DFT results

[PET-OMAD-S (machine-learned potential)] Ga₃PNSb in P3m1, #156: G_H = 25.03 GPa, VRH Young's modulus = 67.66 GPa, elastic tensor component C11 = 102.3 GPa, elastic tensor component C12 = 65.93 GPa, elastic tensor component C13 = 49.98 GPa, elastic tensor component C33 = 152.4 GPa
[MACE-MPA-0 (machine-learned potential)] half-Heusler ScNiBi: G_H = 51.20 GPa, VRH Young's modulus = 130.5 GPa, elastic tensor component C11 = 167.6 GPa, elastic tensor component C12 = 60.91 GPa, elastic tensor component C44 = 49.82 GPa, Poisson's ratio (Hill) = 0.275
[PBEsol] Pb₃HfTi₂O₉ in Pmm2, #25: G_H = 36.00 GPa, VRH Young's modulus = 97.30 GPa
[PBE+D3(BJ)] rock-salt LiBr in Fm-3m: G_H = 23.76 GPa, VRH Young's modulus = 57.24 GPa, elastic tensor component C11 = 66.27 GPa, elastic tensor component C12 = 15.32 GPa, elastic tensor component C44 = 22.67 GPa [experimental value: shear modulus 14.7 GPa (rock salt, 300 K, Hill average of single-crystal elastic constants, ultrasonic pulse), Young's modulus 37.67 GPa (NaCl structure, polycrystal, 298 K, Voigt-Reuss-Hill average of single-crystal constants, from single-crystal elastic constants), C11 39.4 GPa (300 K), C12 18.8 GPa (rock salt, single crystal), C44 19.3 GPa (295 K)]
[PET-OMat-S (machine-learned potential)] rutile germanium oxide in P4₂/mnm, #136, under 5 GPa: G_H = 121.4 GPa, VRH Young's modulus = 310.0 GPa, elastic tensor component C11 = 276.4 GPa, elastic tensor component C12 = 194.0 GPa, elastic tensor component C13 = 168.8 GPa, elastic tensor component C33 = 524.0 GPa [experimental value: GeO2 (P42/mnm) at ambient pressure: C11 337.2 GPa (single crystal, ultrasonics), C13 187.4 GPa (single crystal, ultrasonics); GeO2 (rutile structure, P42/mnm) at ambient pressure: C12 188.2 GPa (298 K), C33 599.4 GPa (298 K); GeO2 (rutile, P42/mnm) at ambient pressure: shear modulus 150.9 GPa (293 K, Hill average of single-crystal elastic constants, ultrasonic pulse); GeO2 (tetragonal, P42/mnm) at ambient pressure: Young's modulus 378 GPa (isotropic average)]
[SevenNet-0 (machine-learned potential)] TiCu in C2/m, #12: G_H = 21.55 GPa, VRH Young's modulus = 60.88 GPa, Poisson's ratio (Hill) = 0.412, longitudinal wave speed c_L in a polycrystal = 4.791 km/s, transverse sound velocity v_t of the polycrystalline aggregate = 1.849 km/s, Debye temperature from elastic wave velocities = 254.9 K [experimental value: Cu0.5Ti0.5 (alloy, amorphous): Debye temperature 326 K (calorimetric, melt-spun ribbon, from low-temperature T^3 term, pulse calorimetry); TiCu (amorphous): Young's modulus 98.6 GPa, Poisson's ratio 0.36 (293 K)]
[PET-OMat-S (machine-learned potential)] GaCrP in P-62m, #189: G_H = 44.83 GPa, VRH Young's modulus = 122.0 GPa, elastic tensor component C11 = 216.6 GPa, elastic tensor component C12 = 146.6 GPa, elastic tensor component C13 = 84.63 GPa, elastic tensor component C33 = 251.2 GPa
[SevenNet-l3i5 (machine-learned potential)] CaCu2ZrSn2 in R3m: G_H = 29.58 GPa, VRH Young's modulus = 77.32 GPa, elastic tensor component C11 = 108.9 GPa, elastic tensor component C12 = 51.58 GPa, elastic tensor component C13 = 48.72 GPa, elastic tensor component C33 = 88.86 GPa
[PET-OMat-S (machine-learned potential)] Ta₄VN₅ in P-6m2, #187: G_H = 212.1 GPa, VRH Young's modulus = 524.4 GPa, elastic tensor component C11 = 625.0 GPa, elastic tensor component C12 = 178.2 GPa, elastic tensor component C13 = 157.0 GPa, elastic tensor component C33 = 754.7 GPa
[MACE-MPA-0 (machine-learned potential)] Hf2TiWN4 in P2/m: G_H = 105.6 GPa, VRH Young's modulus = 280.4 GPa, Poisson's ratio (Hill) = 0.328, longitudinal wave speed c_L in a polycrystal = 5.759 km/s, transverse sound velocity v_t of the polycrystalline aggregate = 2.914 km/s, Debye temperature from elastic wave velocities = 440.5 K
[GFN1-xTB (tight binding)] In3PAs2 in Imm2: G_H = 17.43 GPa, VRH Young's modulus = 47.50 GPa, Poisson's ratio (Hill) = 0.362, Vickers hardness predicted by an empirical model = 2.633 GPa, longitudinal wave speed c_L in a polycrystal = 3.908 km/s, transverse sound velocity v_t of the polycrystalline aggregate = 1.816 km/s
[PET-OMat-S+D3(BJ) (machine-learned potential)] ScAgI4 in P2/m: G_H = 8.87 GPa, VRH Young's modulus = 22.92 GPa, Poisson's ratio (Hill) = 0.292